Computed values

crystal; space group; system; functional; remark; result; measured
TaSiAs; P4/nmm, no. 129; point defect Ge_Si, under +1% of biaxial strain in the (001) plane, 1 in 8; r2SCAN; -; density of states within about 0.4 eV of the Fermi level 0.230 states/eV per atom; -
HfTiMo2S4Te4; P3m1; -; PBE+D3(BJ); -; density of states within about 0.4 eV of the Fermi level 0.432 states/eV per atom; -
Si4GeC3; P-43m, no. 215; neutral point defect V_Si, 32-atom cell; revPBE; -; density of states within about 0.4 eV of the Fermi level 0.115 states/eV per atom; -
Pb2GeSn; R3m, no. 160; point defect Sb_Ge, 14.3% Sb; PBEsol; -; density of states within about 0.4 eV of the Fermi level 0.230 states/eV per atom; -
Ca3Zr3Sn2C2; P-4m2; -; PBEsol; -; density of states within about 0.4 eV of the Fermi level 0.475 states/eV per atom; -
In2NP; P3m1; neutral N vacancy, 36-atom cell; r2SCAN; -; density of states within about 0.4 eV of the Fermi level 0.150 states/eV per atom; -
Ni3SnPbS2; R-3m, no. 166; -; RPBE; doubtful; density of states within about 0.4 eV of the Fermi level 0.498 states/eV per atom; -
PtNiAl2; I4/mmm, no. 139; point defect Au_Pt, 1 in 8; r2SCAN+SOC; -; density of states within about 0.4 eV of the Fermi level 0.382 states/eV per atom; -
Ti2Cd; I4/mmm, no. 139; -; r2SCAN; -; density of states within about 0.4 eV of the Fermi level 0.665 states/eV per atom; -
CoNi; R-3m; -; PBEsol; -; "density of states within about 0.4 eV of the Fermi level 1.157 states/eV per atom; spin polarisation near the Fermi level -68.39 %; largest spin moment on one atom 1.707 μB"; CoNi (alloy, Fm-3m): ordered moment 1.8 μB (for Co, neutron diffuse scattering)
CaCu5-type LaCu5; P6/mmm; -; LDA; -; density of states within about 0.4 eV of the Fermi level 0.600 states/eV per atom; -
TiNbCN; P-6m2; -; r2SCAN; -; density of states within about 0.4 eV of the Fermi level 0.477 states/eV per atom; -
ZrTa2C3; P-3m1, no. 164; point defect Sc_Ta, 1 in 8; PBEsol; -; density of states within about 0.4 eV of the Fermi level 0.261 states/eV per atom; -
Ga4B2P5Sb; P3m1, no. 156; point defect Zn_Ga (site 2 of 4), 1 in 16; PBEsol; -; density of states within about 0.4 eV of the Fermi level 0.079 states/eV per atom; -
Ti3NbN4; P4/mmm, no. 123; -; r2SCAN; -; density of states within about 0.4 eV of the Fermi level 0.438 states/eV per atom; -
β-MoGe2; -; under +1% of biaxial strain in the (001) plane; optB88-vdW; -; density of states within about 0.4 eV of the Fermi level 0.246 states/eV per atom; -
GeAlAsSe; P4/mmm, no. 123; -; PBE; -; density of states within about 0.4 eV of the Fermi level 0.224 states/eV per atom; -
Co3RhAl4; Im-3m, no. 229; -; PW91; -; density of states within about 0.4 eV of the Fermi level 0.425 states/eV per atom; -
SiSn; P3m1, no. 156; -; revPBE; -; density of states within about 0.4 eV of the Fermi level 0.109 states/eV per atom; -
CoWMo2Si8; Immm, no. 71; -; revPBE; -; density of states within about 0.4 eV of the Fermi level 0.306 states/eV per atom; -
Pt9Ga2Sn; P-3m1, no. 164; -; r2SCAN; -; density of states within about 0.4 eV of the Fermi level 0.461 states/eV per atom; -
Co3Pt2Al; P2/m, no. 10; -; WC; -; "density of states within about 0.4 eV of the Fermi level 1.222 states/eV per atom; spin polarisation near the Fermi level -61.77 %; largest spin moment on one atom 1.596 μB"; -
TaWS2Se2; P3m1, no. 156; neutral point defect V_W, 24-atom cell; r2SCAN; -; density of states within about 0.4 eV of the Fermi level 0.622 states/eV per atom; -
NiZnAl4; I422, no. 97; -; PBE; -; density of states within about 0.4 eV of the Fermi level 0.343 states/eV per atom; -